Rb₂PbCl₆ (rubidium hexachloroplumbate) (space group Fm3̄m, cubic) by r²SCAN+rVV10 → cell volume per atom 28.9 A^3/atom; vs experiment: volume = 29.46 Å³/atom (diffraction)
Si (silicon) (space group I4̄2d, tetragonal) by HSE06 → theoretical minimum direct band gap 1.62 eV; vs experiment: Si (diamond, Fd-3m): smallest direct gap = 3.4 eV (approximate)
LiCoSeS (space group I212121) by r²SCAN → E_form -0.66 eV atom⁻¹
Li₄Sb₂S₇ (space group C2, monoclinic) by r²SCAN → cell volume per atom 23.8 A^3/atom
MgPbRb₂Cl₆ (space group Fm3̄m, cubic) by HSE06 → theoretical energy band gap 4.79 eV
MgBeF4 (space group I41/a) by r²SCAN0 → theoretical energy band gap 11.75 eV
InAgOCl₂ (space group Pmmn, orthorhombic) by r²SCAN → theoretical minimum direct band gap 1.70 eV
Tl2SiS3 (space group P-1) by HSE06 → theoretical energy band gap 2.82 eV; vs experiment: band gap = 2.6 eV